Simulation summary

Q: What does vdW-DF-cx give for WTaS4 in Cm, no. 8?
A: The density of states within about 0.2 eV of the Fermi level is 0.409 states/eV per atom.

Task: estimate the MEAM (force field) result for the Pt2Mo-type Ni2V(100) surface in Immm, no. 71 (3.8 Å film).
Answer: surface energy 2.38 J/m2

Q: What does DFT (PBE) give for the (010) surface of TiB in Pnma (9.1 Å film) (remark: doubtful: it includes the strain energy of another functional's geometry)?
A: The surface energy is 3.15 J/m2.

Task: estimate the DFT (PBE) result for BiNiP in Pca21, no. 29.
Answer: density of states within about 0.4 eV of the Fermi level 0.456 states/eV per atom

Q: What does r2SCAN+D3(BJ) give for the ZnSiN2(11-20) surface in P3m1, no. 156 (4.6 Å film)?
A: The electron affinity is 4.22 eV.

Task: estimate the r2SCAN meta-GGA result for a neutral Ti-on-Hf antisite in Ti2HfCN2 in I4/mmm (30-atom cell).
Answer: density of states within about 0.4 eV of the Fermi level 0.326 states/eV per atom

Task: estimate the DFT (PBEsol) result for the hcp Au(0001) surface (12.0 Å film).
Answer: density of states within about 0.2 eV of the Fermi level 0.323 states/eV per atom

Task: estimate the DFT (PBEsol) result for a Cl-on-N substitution (next to 3 Hf and 3 Zr) in Zr2HfN3 in P-3m1, no. 164 (1 in 12).
Answer: lattice constant a 3.248 Å, lattice constant c 7.958 Å, mean distance from the doped site to its 6 nearest neighbours 2.500 Å and change in volume per atom 3.872 %

Q: What does HSEsol give for a sheet of AgCuI2 in P21/m (1 layer)?
A: The electron affinity is 3.02 eV.

Q: What does PET-OMAD-S (machine-learned potential) give for the CoYO3(11-20) surface in R-3c, no. 167 (10.7 Å film)?
A: The surface energy is 1.26 J/m2.

Task: estimate the SevenNet-0 (machine-learned potential) result for Th2O2SeS in P4mm, no. 99.
Answer: energy of mixing from ThOSe and ThOS in the P4/nmm structure 4.196 meV/atom

Q: What does DFT (PBE) give for AlInN2 in P4/mmm?
A: The volume is 11.0 Å³/atom.

Task: estimate the optB88-vdW result for InBi in F-43m (remark: doubtful).
Answer: density of states within about 0.2 eV of the Fermi level 0.086 states/eV per atom

Q: What does DFT (PBE) give for a Si-on-N substitution (site 1 of 2) in Ga5N2P2As in Cm, no. 8 (1 in 6)?
A: The density of states within about 0.4 eV of the Fermi level is 0.113 states/eV per atom.

Q: What does DFT (PBEsol) give for GaIn3PSb3 in Cm, no. 8?
A: The volume is 30.6 Å³/atom.

Task: estimate the PBE0@PBE result for the (010) surface of SnPb2Mg3Se6 in C2/m (18.5 Å film).
Answer: computed band gap 1.49 eV

Task: estimate the DFT (PBEsol) result for a Cd-on-In substitution (site 1 of 3) in In3Au2Sb in R3m, no. 160 (1 in 12).
Answer: substitution energy 0.03 eV

Q: What does r2SCAN+D3(BJ)+SOC give for Bi2SSeTe in R3m (remark: doubtful: it includes the strain energy of another functional's geometry)?
A: The formation energy is -0.24 eV/atom.

Q: What does PBE+D3(BJ) give for a two-dimensional structure of Sc2Te3 in R-3m, no. 166 (1 layer)?
A: The formation energy is -1.10 eV/atom.

Q: What does PET-OMAD-S (machine-learned potential) give for the (11-20) surface of In3P2Sb in P3m1 (4.3 Å film)?
A: The surface energy is 0.45 J/m2.

Q: What does DFT (PBEsol) give for IrLi in P-6m2, no. 187?
A: The volume is 13.3 Å³/atom.
In experiments on it, the volume is 13.36 Å³/atom (diffraction).

Task: estimate the DFT-LDA result for moncheite (PtTe2).
Answer: density of states within about 0.2 eV of the Fermi level 0.431 states/eV per atom

Q: What does GFN1-xTB (tight binding) give for a Ga-on-Si substitution (next to 2 Ge and 2 Si) in Si2CGe in Pmm2, no. 25 (1 in 16)?
A: The density of states within about 0.4 eV of the Fermi level is 0.241 states/eV per atom.

Task: estimate the r2SCAN meta-GGA result for the (11-20) surface of CdZnSe2 in R3m (4.1 Å film).
Answer: electron affinity 3.51 eV